{"compound": "Bi₂W₂O₉", "space_group": "#60", "method": "HSE", "calculated band gap [eV]": 3.8, "observed": "Bi2W2O9 (aurivillius-like): band gap = 3.0 eV"}
{"compound": "YScGa2", "space_group": "Cmcm", "method": "r²SCAN", "calculated band gap [eV]": 0.0}
{"compound": "ZnGeWO6", "space_group": "P312", "method": "DD-r²SCANH with spin-orbit coupling", "calculated band gap [eV]": 4.4}
{"compound": "BeSiAs₂", "space_group": "#33", "method": "HSE", "calculated band gap [eV]": 1.5}
{"compound": "La23TcO25(O2)11F", "space_group": "Pm", "method": "HSE", "calculated band gap [eV]": 3.1}
{"compound": "Cu2BeSiTe4", "space_group": "I-4", "method": "DD-RSH-CAM with spin-orbit coupling", "calculated band gap [eV]": 1.3}
{"compound": "GeS₂ (germanium disulphide)", "space_group": "#142", "method": "HSE", "calculated band gap [eV]": 3.5, "observed": "GeS2 (amorphous, glass): optical gap = 3.2 eV (approximate)"}
{"compound": "HgAl₂TeSe₃", "space_group": "#1", "method": "evGW0", "calculated band gap [eV]": 2.7}
{"compound": "Na₂SrTeI₂", "space_group": "#72", "method": "HSE", "calculated band gap [eV]": 3.6}
{"compound": "Mg₃Zn₇F₂₀", "space_group": "#10", "method": "HSE", "calculated band gap [eV]": 6.4}
{"compound": "ZrWTeO₈", "space_group": "#5", "method": "HSE", "calculated band gap [eV]": 4.3}
{"compound": "RbPb₂I₄Br", "space_group": "#140", "method": "HSE", "calculated band gap [eV]": 3.1}
{"compound": "Sc₂HfO₅", "space_group": "#63", "method": "HSE", "calculated band gap [eV]": 6.6}
{"compound": "CaScGe", "space_group": "P4/nmm", "method": "r²SCAN", "calculated band gap [eV]": 0.0}
{"compound": "RbSrB₃O₆", "space_group": "#20", "method": "HSE", "calculated band gap [eV]": 6.0}
{"compound": "RbNa2Ba2H5Br2", "space_group": "I4/mmm", "method": "HSE", "calculated band gap [eV]": 4.3}
{"compound": "Cu₆HfWTe₄Se₄", "space_group": "#216", "method": "HSE", "calculated band gap [eV]": 1.4}
{"compound": "Y₃Zn₄Si₄", "space_group": "#71", "method": "r²SCAN", "calculated band gap [eV]": 0.0}
{"compound": "Ag₁₅CuGa₈B₈O₃₂", "space_group": "#82", "method": "r²SCANh", "calculated band gap [eV]": 0.6}
{"compound": "GeAs (germanium monoarsenide)", "space_group": "#176", "method": "HSE", "calculated band gap [eV]": 1.9, "observed": "GeAs (monoclinic layered, C2/m): band gap = 0.8 eV (single crystal, 77 K, scanning tunnelling spectroscopy)"}
{"compound": "CaHfN2", "space_group": "I41/amd", "method": "HSE", "calculated band gap [eV]": 1.1}
{"compound": "CaLa2ZrO6", "space_group": "P21", "method": "HSE", "calculated band gap [eV]": 6.0}
{"compound": "Ge₁₁S₂", "space_group": "#63", "method": "HSE", "calculated band gap [eV]": 0.6}
{"compound": "AgNi2SbTe2", "space_group": "P63/mmc", "method": "r²SCAN", "calculated band gap [eV]": 0.0}
{"compound": "Mg₂Zr₅O₁₂", "space_group": "#2", "method": "HSE", "calculated band gap [eV]": 5.4}
{"compound": "Cs₃P₇", "space_group": "#76", "method": "HSE", "calculated band gap [eV]": 3.1}
{"compound": "Zr₈AgAl₂Pb₄N₄", "space_group": "#25", "method": "r²SCAN", "calculated band gap [eV]": 0.0}
{"compound": "NdTbGaAlO₆", "space_group": "#2", "method": "HSE", "remark": "4f levels left out", "calculated band gap [eV]": 6.8}
{"compound": "RbK₂NaIn₄O₈", "space_group": "#166", "method": "r²SCANh", "calculated band gap [eV]": 3.6}
{"compound": "full-Heusler ScPd₂Sn", "method": "r²SCAN", "calculated band gap [eV]": 0.0, "observed": "band gap = 0 eV (a metal, no gap)"}
{"compound": "Ag₂SnSeS₂", "space_group": "#36", "method": "HSE", "calculated band gap [eV]": 1.0}
{"compound": "TlTaF₆", "space_group": "#13", "method": "r²SCANh", "calculated band gap [eV]": 6.2}